{"formula": "ZnCu2GeS3Te", "sg": "Cm, no. 8", "xc": "WC", "remark": "doubtful: the gap is so narrow that the bands may be crossed or inverted", "calculated energy band gap [eV]": 0.08}
{"formula": "VMgO3", "sg": "Cmcm, no. 63", "case": "-3% uniaxial deformation along [001], cell otherwise fixed", "xc": "AM05", "net magnetization [μB per atom]": 0.20}
{"formula": "CuGdO2", "sg": "P6_3/mmc, no. 194", "case": "ε_biax = -3% in the (0001) plane, all other strains zero", "xc": "DD-r2SCANH", "calculated energy band gap [eV]": 4.18}
{"formula": "In2TeS", "sg": "Pmn2_1, no. 31", "case": "+2% strain applied along the [001] axis", "xc": "HSE06", "calculated minimum vertical band gap [eV]": 1.911}
{"formula": "ScAs3Se6", "sg": "R3m, no. 160", "xc": "LDA", "remark": "without LO-TO splitting", "maximum zone-center phonon frequency (no LO-TO splitting) [cm⁻¹]": 297}
{"formula": "CuScSrTe3", "sg": "P2_1/m, no. 11", "xc": "r2SCAN", "lattice constant a [Å]": 8.848, "lattice parameter b [Å]": 4.251, "lattice parameter c [Å]": 9.592, "ρ [g/cm³]": 5.511, "average nearest-neighbor distance [Å]": 2.860, "conventional unit cell angle β [degrees]": 104.8}
{"formula": "AgTlTe", "sg": "Pnma", "case": "-0.8% biaxial strain in the (001) plane", "xc": "PBEsol", "lowest zone-centre optic mode frequency (negative when imaginary) [cm⁻¹]": 25.48}
{"formula": "Ga4Te3Se", "sg": "P3m1, no. 156", "case": "P = 4.5 GPa", "xc": "PET-OMat-S+D3(BJ) (machine-learned potential)", "remark": "without LO-TO splitting", "maximum zone-center phonon frequency (no LO-TO splitting) [cm⁻¹]": 307}
{"formula": "Au2Zr", "sg": "I4/mmm, no. 139", "case": "same cell size and shape as NbAu2", "xc": "PBEsol", "lowest zone-centre optic mode frequency (negative when imaginary) [cm⁻¹]": 89.52}
{"formula": "ZnCaTeO5", "sg": "C2/c, no. 15", "xc": "HSE06", "lattice constant a [Å]": 6.803, "lattice parameter b [Å]": 9.203, "lattice parameter c [Å]": 7.455, "ρ [g/cm³]": 4.949, "average nearest-neighbor distance [Å]": 1.968, "conventional unit cell angle β [degrees]": 115.8}
{"formula": "A15 SnTa3", "xc": "HSE06", "volume [Å³/atom]": 18.5, "observed": "volume 18.36 Å³/atom (diffraction)"}
{"formula": "PdPt5", "sg": "Cmmm, no. 65", "xc": "SCAN+rVV10", "D(E) averaged from about 0.2 eV below to about 0.2 eV above E_F [states/eV per atom]": 1.664}
{"formula": "CoHfP", "sg": "P-62m, no. 189", "case": "same cell size and shape as NbCoP", "xc": "PBEsol", "remark": "doubtful", "ρ_ph(300 K) in the ab plane [μΩ cm]": 89.94, "300 K lattice-scattering resistivity along c [μΩ cm]": 95.52, "λ_e-ph": 0.299, "electron mean free path (EMFP) at 300 K [nm]": 3.086}
{"formula": "Ta2MoVC4", "sg": "Pmm2", "xc": "RPA@r2SCAN", "remark": "doubtful: it includes the strain energy of another functional's geometry", "formation energy [eV/atom]": -0.18}
{"formula": "ZnBeTe2", "sg": "P-4m2, no. 115", "case": "+0.75% strain applied along the [001] axis", "xc": "PBEsol", "total energy per atom referenced to zero strain [meV atom⁻¹]": 0.201, "stress along the uniaxial loading direction (positive for tension) [GPa]": 0.436}
{"formula": "NiPtGe2Si2", "sg": "R-3m, no. 166", "xc": "r2SCAN", "D(E) averaged from about 0.2 eV below to about 0.2 eV above E_F [states/eV per atom]": 0.312}
{"formula": "GaZnCa2", "sg": "Fm-3m, no. 225", "case": "same cell size and shape as Ca2AuGa", "xc": "PBEsol", "D(E) averaged from about 0.2 eV below to about 0.2 eV above E_F [states/eV per atom]": 0.557, "mean Fermi speed [10⁵ m/s]": 6.698, "free-carrier plasma energy averaged over all directions [eV]": 5.413, "product of resistivity and electron mean free path, averaged over directions [10⁻¹⁶ Ω m²]": 12.54}
{"formula": "Cu3N", "sg": "Pm-3m, no. 221", "xc": "MS2", "volume [Å³/atom]": 13.6, "observed": "volume 13.87 Å³/atom (diffraction)"}
{"formula": "Nb2CaSrB8", "sg": "Immm, no. 71", "xc": "PBEsol", "bulk modulus B_0 [GPa]": 187}
{"formula": "orthorhombic MgSiN2", "sg": "Pna2_1, no. 33", "xc": "HSE06+BSE", "n at 589 nm including e–h interaction": 2.156}
{"formula": "ZnPd3CuHf", "sg": "R3m, no. 160", "xc": "PBEsol", "remark": "without LO-TO splitting", "maximum zone-center phonon frequency (no LO-TO splitting) [cm⁻¹]": 361}
{"formula": "ZrNbMoCu", "sg": "F-43m", "case": "on the lattice of ZrNbMoIr", "xc": "optB88-vdW", "D(E) averaged from about 0.2 eV below to about 0.2 eV above E_F [states/eV per atom]": 0.884, "mean Fermi speed [10⁵ m/s]": 3.790}
{"formula": "ZnSc2O4", "sg": "R3m, no. 160", "xc": "r2SCAN", "low-frequency dielectric constant": 19.4}
{"formula": "FeSi2", "sg": "P4_2/mnm, no. 136", "case": "same cell size and shape as FeGe2", "xc": "LDA", "remark": "doubtful: the gap is so narrow that the bands may be crossed or inverted", "calculated minimum vertical band gap [eV]": 0.837, "observed": "unstrained FeSi2 (β, Cmce): smallest direct gap 0.85 eV"}
{"formula": "InGaAl2P4", "sg": "Cm", "xc": "PBEsol", "remark": "without LO-TO splitting", "maximum zone-center phonon frequency (no LO-TO splitting) [cm⁻¹]": 440}
{"formula": "W3N", "sg": "P6_322, no. 182", "xc": "r2SCAN", "bulk resistivity at room temperature [μΩ cm]": 53.1}
{"formula": "Pd3O8", "sg": "R-3, no. 148", "xc": "HSE06", "volume [Å³/atom]": 10.8}
{"formula": "Al4CuAg", "sg": "P4/mmm, no. 123", "xc": "r2SCAN", "D(E) averaged from about 0.4 eV below to about 0.4 eV above E_F [states/eV per atom]": 0.252, "highest Γ-point phonon frequency of the simulation cell [cm⁻¹]": 324.5}
{"formula": "Mg2Cd3S3Te2", "sg": "R3m", "case": "-0.8% uniaxial strain along [11-20]", "xc": "HSE06", "remark": "without LO-TO splitting", "maximum zone-center phonon frequency (no LO-TO splitting) [cm⁻¹]": 369}
{"formula": "HgMgS2", "sg": "Cm, no. 8", "xc": "r2SCAN", "formation energy [eV/atom]": -0.92}
{"formula": "GaAuLaCa", "sg": "F-43m, no. 216", "xc": "PBEsol", "volume [Å³/atom]": 24.6}
{"formula": "LiCsS", "sg": "P-6m2, no. 187", "xc": "r2SCAN", "formation energy [eV/atom]": -1.33}